DFT results

Formula	Space group	Case	Method	Result	lab value
Ge₃Si₅	Cmm2	under 6 GPa	PBE	lattice constant a 7.709 Å; lattice constant b 7.720 Å; lattice constant c 5.454 Å; density 3.666 g/cm³; mean distance to the nearest neighbour 2.347 Å; shortest distance from Ge to its first shell of neighbours 2.372 Å	-
PbTiBa₂O₆	P4/mmm	-	PBE	lattice constant a 4.194 Å; lattice constant c 8.339 Å; density 7.082 g/cm³; mean distance to the nearest neighbour 2.200 Å	-
Zr3Mn8Si	P3m1	+1.2% uniaxial strain along [0001]	PBEsol	lattice constant a 4.758 Å; lattice constant c 8.025 Å; density 7.824 g/cm³; mean distance to the nearest neighbour 2.475 Å; shortest distance from Zr to its first shell of neighbours 2.750 Å; longest distance from Zr to its first shell of neighbours 3.038 Å	-
W₂Nb₂SSe₇	P3m1	under 4 GPa	PBE+D3(BJ)	lattice constant a 3.284 Å; lattice constant c 24.32 Å; density 8.323 g/cm³; mean distance to the nearest neighbour 2.526 Å; shortest distance from Se to its first shell of neighbours 2.526 Å; longest distance from Se to its first shell of neighbours 2.561 Å	-
TiSiO₄	Pnc2	-	PBE	lattice constant a 4.760 Å; lattice constant b 4.405 Å; lattice constant c 5.224 Å; density 4.243 g/cm³; mean distance to the nearest neighbour 1.792 Å; shortest distance from Si to its first shell of neighbours 1.738 Å	-
anatase TiO₂	I4₁/amd	-	LDA	lattice constant a 3.745 Å; lattice constant c 9.453 Å; density 4.000 g/cm³; mean distance to the nearest neighbour 1.914 Å	a = 3.784, c = 9.515 Å (anatase), density 3.9 g/cm³ (anatase, specific gravity)
MnZrHfSi₄	Cmcm	-	PBE	lattice constant a 3.686 Å; lattice constant b 33.02 Å; lattice constant c 3.672 Å	-
MoWN₂	Pmm2	-	PBEsol	lattice constant a 2.845 Å; lattice constant b 2.855 Å; lattice constant c 4.933 Å; density 12.75 g/cm³; mean distance to the nearest neighbour 2.161 Å	-
Cu₄Mn₅Dy₉	Pmmm	-	PBE	lattice constant a 3.543 Å; lattice constant b 10.48 Å; lattice constant c 10.61 Å	-
TiSi₂C₃	I4̄m2	+2% biaxial strain parallel to (001)	PBE	lattice constant a 3.228 Å; lattice constant c 13.45 Å; density 3.321 g/cm³; mean distance to the nearest neighbour 1.942 Å; shortest distance from Ti to its first shell of neighbours 2.038 Å; longest distance from Ti to its first shell of neighbours 2.038 Å	-
Ti₃NbC₂Si₂	Pmm2	+1% biaxial strain parallel to (010)	PBEsol	lattice constant a 2.985 Å; lattice constant b 5.620 Å; lattice constant c 6.533 Å; density 4.797 g/cm³; mean distance to the nearest neighbour 2.272 Å; strain normal to the (010) plane -0.438 %	-
MoSeTe	P6̄m2	-	PBE+D3(BJ)	lattice constant a 3.379 Å; lattice constant c 13.19 Å; density 7.708 g/cm³; mean distance to the nearest neighbour 2.621 Å	-
Sn₂NaAs₂	R3̄m	-1.5% biaxial strain parallel to (0001)	r2SCAN	lattice constant a 3.967 Å; lattice constant c 27.88 Å; density 5.378 g/cm³; mean distance to the nearest neighbour 2.750 Å; shortest distance from Sn to its first shell of neighbours 2.670 Å; longest distance from Sn to its first shell of neighbours 2.670 Å	unstrained Sn2NaAs2 (trigonal layered, SnAs bilayers, R-3m): a = 4.004, c = 27.594 Å (hexagonal setting, powder XRD)
TiZrSi₂	Pmn2₁	-	PBE	lattice constant a 3.729 Å; lattice constant b 6.768 Å; lattice constant c 5.184 Å; density 4.956 g/cm³; mean distance to the nearest neighbour 2.545 Å; shortest distance from Zr to its first shell of neighbours 2.705 Å	-
CrNbW₂N₄	P3m1	-2% biaxial strain parallel to (0001)	r2SCAN	lattice constant a 2.784 Å; lattice constant c 22.69 Å; density 12.41 g/cm³; mean distance to the nearest neighbour 2.111 Å; shortest distance from W to its first shell of neighbours 2.098 Å; longest distance from W to its first shell of neighbours 2.247 Å	-
TaBiO₄	Cmmm	input structure: Cmmm, No. 65	PBEsol	lattice constant a 7.198 Å; lattice constant b 7.305 Å; lattice constant c 3.218 Å; density 8.910 g/cm³; mean distance to the nearest neighbour 2.041 Å; shortest distance from Bi to another atom 2.306 Å	TaBiO4 (phase not stated): density 9.149 g/cm³ (from XRD lattice parameters)